* zinc-blende indium(III) antimonide [F-43m, No. 216], +2% biaxial strain in the (001) plane: PBE mean atomic volume 37.5 A^3/atom; vs experimental value: unstrained InSb (F-43m): volume = 33.98 Å³/atom (diffraction)